Calculated properties

Task: estimate the revTPSS result for NaCl-type KBr (remark: without LO-TO splitting).
Answer: maximum zone-center phonon frequency (no LO-TO splitting) 103 1/cm
Experimentally, KBr (Fm-3m) has a highest zone-centre phonon of 115 cm⁻¹ (film, far-infrared transmission).

Q: What does PBE give for anatase TiO2 (remark: without LO-TO splitting)?
A: The maximum zone-center phonon frequency (no LO-TO splitting) is 599 1/cm.
Experimentally, TiO2 (I41/amd) has a highest zone-centre phonon of 639 cm⁻¹ (anatase, powder, Raman).

Q: What does AM05 give for V2GeC (P63/mmc) (remark: without LO-TO splitting)?
A: The maximum zone-center phonon frequency (no LO-TO splitting) is 707 1/cm.

Task: estimate the r²SCAN+D4 result for halite (NaCl) (remark: without LO-TO splitting).
Answer: maximum zone-center phonon frequency (no LO-TO splitting) 178 1/cm
Experimentally, NaCl (Fm-3m) has a highest zone-centre phonon of 164 cm⁻¹ (film, far-infrared transmission).

Q: What does LDA give for zero-dimensional perovskite PbCs4Br6 (remark: without LO-TO splitting)?
A: The maximum zone-center phonon frequency (no LO-TO splitting) is 129 1/cm.
As measured, PbCs4Br6 (R-3c) has a highest zone-centre phonon of 126 cm⁻¹ (film, Raman spectroscopy).

Task: estimate the MS2 result for B1 LiCl (remark: without LO-TO splitting).
Answer: maximum zone-center phonon frequency (no LO-TO splitting) 201 1/cm
Measurements on LiCl (Fm-3m) find a highest zone-centre phonon of 201 cm⁻¹ (film, far-infrared transmission).

Q: What does r²SCAN+U give for T′-CuNd2O4 (I4/mmm) (remark: without LO-TO splitting)?
A: The maximum zone-center phonon frequency (no LO-TO splitting) is 513 1/cm.
As measured, it has a highest zone-centre phonon of 511 cm⁻¹ (tetragonal T' structure, single crystal, infrared reflectivity).

Q: What does PET-OMAD, harmonic, on a structure that the potential relaxed and DFT didn't give for wurtzite ZnO (P63mc) (remark: without LO-TO splitting)?
A: The maximum zone-center phonon frequency (no LO-TO splitting) is 524 1/cm.
In experiments on it, the highest zone-centre phonon is 551.7 cm⁻¹ (single crystal, 10 K, inelastic neutron scattering).

Q: What does r²SCAN+D4 give for B1 NbC (remark: without LO-TO splitting)?
A: The maximum zone-center phonon frequency (no LO-TO splitting) is 516 1/cm.
Experiment gives NbC (Fm-3m) a zone-centre TO phonon of 17 THz (zone-centre optical mode, TO and LO not distinguished).

Task: estimate the PET-OMat, harmonic, on a structure that the potential relaxed and DFT didn't result for InTe (Fm-3m) (remark: without LO-TO splitting).
Answer: maximum zone-center phonon frequency (no LO-TO splitting) 68 1/cm

Task: estimate the r²SCANh result for CrSc3O6 (R-3) (remark: without LO-TO splitting).
Answer: maximum zone-center phonon frequency (no LO-TO splitting) 711 1/cm

Task: estimate the vdW-DF2 result for zinc blende CdTe (remark: without LO-TO splitting).
Answer: maximum zone-center phonon frequency (no LO-TO splitting) 119 1/cm
In experiments on CdTe (F-43m), the highest zone-centre phonon is 141 cm⁻¹ (Raman scattering).